Simulation summary

crystal; symmetry; system; experiment; method; remark; result
xenotime YPO4(110) surface; -; 4.9 Å thick; bulk YPO4 (I41/amd): optical gap 8.55 eV (powder, 7 K, exciton peak in VUV luminescence excitation spectrum); DFT (PBEsol); -; theoretical direct gap Eg,dir 4.539 eV
Co1 Fe2 Ni1; Pmmm, #47; -; -; DFT (PBEsol); doubtful: it includes the strain energy of another functional's geometry; ΔHf 0.02 eV/atom
wurtzite AlAs; P63mc, #186; neutral H interstitial defect, cell size N_atoms = 36; -; MS2; doubtful; "total spin magnetic moment of the cell 0.270 Bohr magnetons; largest local spin magnetic moment μ_spin 0.023 Bohr magnetons"
GaAl3O6; R3; neutral Ga-on-Al antisite (site 2 of 3), 40-atom cell; GaAl3O6 (alloy, R-3c): band gap 7.88 eV (film, XPS energy-loss onset); HSE06@PBE; -; "theoretical maximum gap around the Fermi energy 6.138 eV; theoretical E_gap (HOMO-LUMO) 6.138 eV"
Sn5GeN8; Pm; -; -; DFT (PBEsol); -; theoretical Eg 0.27 eV
Hf1 O8 Ti2 V1; P-1, #2; -; -; AM05; -; largest local spin magnetic moment μ_spin 0.892 Bohr magnetons
Al2 B3 P5; Cm, #8; Zn atom occupying an Al lattice site (site 1 of 2), on 1 of 6 sublattice sites; -; SevenNet-0 (machine-learned potential); -; ΔE_sub 0.47 eV
cubic AlN; F-43m, #216; neutral Al-on-N antisite defect, 32-atom supercell, Al-rich conditions; -; DFT (PBE); -; E_form 8.51 eV
Hf5 N5 O2; C2/m, #12; neutral N vacancy (site 2 of 3), relative to the pure elements, supercell of 36 atoms; -; DFT (r2SCAN); doubtful: it includes the strain energy of another functional's geometry; E_form 3.89 eV
Pt2 Si3(0001) surface; P63/mmc, #194; 6.0 Å thick; -; DFT (LDA); -; theoretical Eg 0.00 eV
C1 Ga1 Nb2(10-10) surface; P63/mmc, #194; 13.4 Å thick; -; DFT (PBE); -; N(E) within ~0.2 eV of EF 0.524 states/eV per atom
hexagonal CdTe(10-10) surface; -; 12.1 Å thick; CdTe (P63mc): band gap 1.47 eV (film, UV-Vis absorption); HSE06@PBE; -; theoretical Eg 1.82 eV
Mo1 Nb1 S8 W2; P-6m2, #187; -; -; SCAN; doubtful; N(E) within ~0.4 eV of EF 0.181 states/eV per atom
ordered W0.5Mo0.5N; P63/mmc, #194; neutral N self-interstitial, relative to the pure elements, supercell of 32 atoms; -; DFT (PBE); -; E_form 5.12 eV
InAlAsSb; R3m; (11-20) surface, 3.9 Å film; -; DFT (LDA); -; conduction band minimum below the vacuum level 4.06 eV
Ir2 Si2 Ta1 Zr1(100) surface; Pmn21, #31; 3.9 Å thick; -; DFT (PBE); -; "mean NN distance 2.501 Å; distance between the top and bottom atomic planes of the slab 2.658 Å; shortest interatomic distance d_min 2.378 Å"
Nb1 O4 Y1; P2/c, #13; -; -; DFT (PBEsol); doubtful: it includes the strain energy of another functional's geometry; ΔHf -3.30 eV/atom
Se6 Ti1 Zr2; C2/m, #12; 2D sheet, 2-layer stack; -; r2SCAN+rVV10; -; theoretical direct gap Eg,dir 0.378 eV
Co2Cu; P-3m1; -; -; DFT (PBEsol); without LO-TO splitting; highest Γ-point phonon frequency 299 cm-1
Si6CGe5; P3m1; Al substituting for Si (site 6 of 6), 1 in 18; -; DFT (PBEsol); -; N(E) within ~0.4 eV of EF 0.120 states/eV per atom
ordered In0.5Ga0.5N(11-20) surface; P3m1, #156; 10.1 Å thick; -; HSE06@PBE; -; valence band maximum below the vacuum level 6.07 eV
Ge1 Si1 W1(100) surface; I4mm, #107; 8.2 Å thick; -; DFT (PBE); -; surface energy γ 2.21 J m⁻²
B3 H3 K1; Fm-3m, #225; -; a = 8.839 Å (diffraction); DFT (PBEsol); -; "a-axis lattice constant 8.690 Å; density 1.509 g/cm3; mean NN distance 1.481 Å; average distance d_avg from K to the 24 nearest atoms 3.150 Å"
S4 Sn1 Ti1; C2/m, #12; -; -; DFT (LDA); -; frequency of the lowest Γ-point optical mode (negative values denote imaginary frequencies) -77.51 cm-1
Cl1 Mg2 P1; R3m, #160; Se atom occupying a Cl lattice site, on 1 of 7 sublattice sites; -; MACE-MPA-0 (machine-learned potential); -; ΔE_sub -0.22 eV
rhombohedral LaAlO3; R-3c; (11-20) surface, 5.4 Å film; -; PBE0; -; conduction band minimum below the vacuum level 1.31 eV
Tl4O3; P21/m; -; -; rev-vdW-DF2; -; theoretical Eg 0.73 eV
Ge2 Sb2 Te5(010) surface; Cm, #8; 9.0 Å thick; -; PBE+rVV10L; doubtful: it includes the strain energy of another functional's geometry; surface energy γ 0.35 J m⁻²
HfSnS4; C2/m; sheet, 1 layer; -; vdW-DF-cx; -; ΔHf -1.05 eV/atom
Hf2CN; P2/m; S substituting for N (site 1 of 2), 1 in 6; -; DFT (r2SCAN); doubtful; ΔE_sub 2.48 eV
orthorhombic CaF2(010) surface; -; 3.6 Å thick; -; DFT (PBEsol); -; "mean NN distance 2.219 Å; distance between the top and bottom atomic planes of the slab 2.010 Å; shortest interatomic distance d_min 2.219 Å"
ordered Hf0.5Zr0.5Se0.5S2.5; -; 2D sheet; -; DFT (PBE); -; conduction band minimum below the vacuum level 4.75 eV